DFT results

HgF [I4/mmm] / rev-vdW-DF2 / calculated minimum direct energy gap: 2.453 eV
tetragonal ZrO2, at a pressure of 6 GPa / GW (G0W0@PBE) / calculated minimum direct energy gap: 5.689 eV [experiment: ZrO2 (tetragonal, P42/nmc): smallest direct gap = 5.87 eV (film, nanostructure, 5 nm layers in Al2O3 nanolaminate, Al2O3 absorption subtracted, optical transmission and reflection)]
ZrSn2SiO8 [Cmm2] / PBE / calculated minimum direct energy gap: 2.085 eV
zavaritskite (BiOF) / PBEsol / calculated minimum direct energy gap: 3.148 eV [experiment: band gap = 3.6 eV (direct)]
rutile-type FeF2 / PBE / calculated minimum direct energy gap: 0.385 eV
ordered W0.5Mo0.5O3 [P4mm], +1% (001) biaxial strain / PBEsol (remark: doubtful: the gap is so narrow that the bands may be crossed or inverted) / calculated minimum direct energy gap: 0.146 eV
ScIn2AlO6 [R3] / MS2 / calculated minimum direct energy gap: 3.251 eV
Pb2ZrTiO6 [Pmm2] / r2SCAN / calculated minimum direct energy gap: 2.707 eV
PbGa2O4 [Cc], -1.5% biaxial strain in the (001) plane / PBE0@PBE / calculated minimum direct energy gap: 5.550 eV
Sr6CN2Te [P4/mmm] / HSE06 / calculated minimum direct energy gap: 0.643 eV
hexagonal Ge2Sb2Te5 [P-3m1], +1% [1-100] uniaxial strain / LDA / calculated minimum direct energy gap: 0.229 eV [experiment: unstrained Ge2Sb2Te5 (hexagonal, P-3m1): optical gap = 0.5 eV]
HfSeTe, 2D sheet / HSEsol / calculated minimum direct energy gap: 1.279 eV
ordered W0.5Mo0.5O2 [P-6m2], +1% axial strain along [1-100] at fixed cross-section / GW (G0W0@PBEsol) / calculated minimum direct energy gap: 2.009 eV
wurtzite GaP, +2% (0001) biaxial strain / GW (G0W0@PBE) / calculated minimum direct energy gap: 1.520 eV [experiment: GaP (P63mc): band gap = 2.19 eV (nanostructure, film, 10 K, photoluminescence excitation)]
rocksalt CdS [Fm-3m] / GW (G0W0@PBE) / calculated minimum direct energy gap: 2.522 eV [experiment: CdS (P63mc): band gap = 2.42 eV (bulk)]
rock-salt KBr [Fm-3m], at 3 GPa / GW (G0W0@PBE) / calculated minimum direct energy gap: 7.344 eV [experiment: KBr (Fm-3m) at ambient pressure: band gap = 7.6 eV]
Hf2SnGeO8 [Immm], (001)-plane biaxial strain: -2.4%, cell clamped out of plane / r2SCAN+rVV10 / calculated minimum direct energy gap: 3.098 eV
GeSn2N4 [Pm] / PBEsol0 / calculated minimum direct energy gap: 2.236 eV
MgCdZn2O4 [Amm2], +1% [100] uniaxial strain / PBE0@PBE / calculated minimum direct energy gap: 2.978 eV
HfWO5 [Pmn21], +1% biaxial strain in the (010) plane / PBE / calculated minimum direct energy gap: 0.809 eV
Al2ScN3 [P3m1] / AM05 / calculated minimum direct energy gap: 2.965 eV
CdZnSn2O6 [R3] / HSE06@PBE / calculated minimum direct energy gap: 2.725 eV
ordered AlP0.25As0.75 [Pmm2] / PBEsol / calculated minimum direct energy gap: 1.337 eV
K5AgSe3 [P-62m] / PBE / calculated minimum direct energy gap: 1.147 eV